First-principles data

Q: What does DFT (r2SCAN) give for B2GeMo3Sc2 [I4cm]?
A: The volume is 14.2 Å³ per atom.

Q: What does r²SCAN+U give for manganese titanate (MnTiO3) [Pnma]?
A: The volume is 10.3 Å³ per atom.
In the lab, MnTiO3 (R-3) shows a volume of 10.89 Å³/atom (diffraction).